Q: What does MS2 give for tetragonal Ta₂Si₃C₄Ge (I4̄m2, No. 119) (-4.5% equibiaxial strain in (110))?
A: The mean density of states in a window of roughly ±0.2 eV centred on EF is 0.512 states/eV per atom.

Q: What does PBEsol give for β-Sn?
A: The V/N is 26.9 Å^3/atom.
Experimentally, it has a volume of 27.06 Å³/atom (298 K, diffraction).

Q: What does PBEsol give for CaSnTeO6 (P312)?
A: The static εr is 9.8.

Task: estimate the r2SCAN result for monoclinic ZrO₂.
Answer: incompressibility 187 GPa
Experiment gives it a bulk modulus of 210 GPa (ZrO2 type, 7-coordinated).

Task: estimate the HSE06 result for cubic V₄SiSe₈ (F4̄3m, No. 216).
Answer: calculated VBM–CBM gap 0.00 eV

Task: estimate the r2SCAN result for SbPO5 (P4/nmm).
Answer: ΔEf -1.88 eV per atom

Task: estimate the PBEsol result for BaNi3 (R-3m).
Answer: V/N 18.7 Å^3/atom

Q: What does AM05 give for tetragonal YAsTe (P4/nmm, No. 129) (pressurized to 4.5 GPa)?
A: The V/N is 23.0 Å^3/atom.

Task: estimate the HSE06 result for tetragonal Li₂Rb₂SeTe (P4mm, No. 99) (remark: doubtful).
Answer: hole effective mass (harmonic mean over directions) 0.850 m_0

Q: What does r2SCAN+D3(BJ)-ATM give for trigonal InB₂N₂P (P3m1, No. 156)?
A: The V/N is 12.4 Å^3/atom.

Task: estimate the r2SCAN result for hexagonal AlLuCO (P6₃mc, No. 186) (at the lattice parameters of ScAlCO).
Answer: calculated VBM–CBM gap 1.55 eV

Q: What does rMS-RPBEl give for InGa2PSb2 (P3m1) (at 2 GPa)?
A: The calculated VBM–CBM gap is 0.00 eV.

Q: What does rMS-RPBEl give for Ti2InAlC (P4/mmm) (on the lattice of Sc2InAlC)?
A: The mean density of states in a window of roughly ±0.2 eV centred on EF is 0.957 states/eV per atom.

Task: estimate the r2SCAN result for orthorhombic ordered Zr₀.₅Ti₀.₅Si (Amm2, No. 38).
Answer: crystallographic density Dx 4.973 g/cm^3, nearest-neighbor distance averaged over all atoms 2.529 Å, average distance from Zr to its 7 nearest neighbors 2.723 Å and average distance from Ti to its 7 nearest neighbors 2.713 Å

Q: What does PBEsol give for tetragonal Fe₂NdSi₂ (I4/mmm, No. 139)?
A: The net spin moment is 0.54 μB per atom.

Task: estimate the r2SCAN result for monoclinic ordered Hf₀.₅Zr₀.₅O₂ (C2/m, No. 12).
Answer: lowest zone-centre optic mode frequency (negative when imaginary) 72.45 cm^-1